DFT results

With DFT-r2SCAN, we obtain for Ti3SiC [Cmcm] a plasma frequency of 3.85 eV, a rms Fermi velocity of 3.51 ×10⁵ m/s, a resistivity times mean free path of 12.4 ×10⁻¹⁶ Ω m², a lowest plasma frequency of 2.60 eV, a highest plasma frequency of 5.31 eV and a resistivity times mean free path along best axis of 6.68 ×10⁻¹⁶ Ω m².
Calculations on Ga2S3 [Imm2] with DFT-r2SCAN yield a mean Bader basin volume (Ga) of 12.6 Å³ and a mean Bader basin volume (S) of 28.2 Å³.
In the lab, BPS4 (alloy, Ibam) shows a band gap of 3.3 eV (UV-vis-NIR spectroscopy). Calculations on boron thiophosphate [P222] with DFT-HSE06 yield a calculated least direct gap of 3.56 eV and a calculated band gap with spin-orbit coupling of 3.41 eV.
Calculations on Ba2CeMg2Bi4 [C2/m] with r2SCAN+rVV10 yield a volume of 34.6 Å³/atom.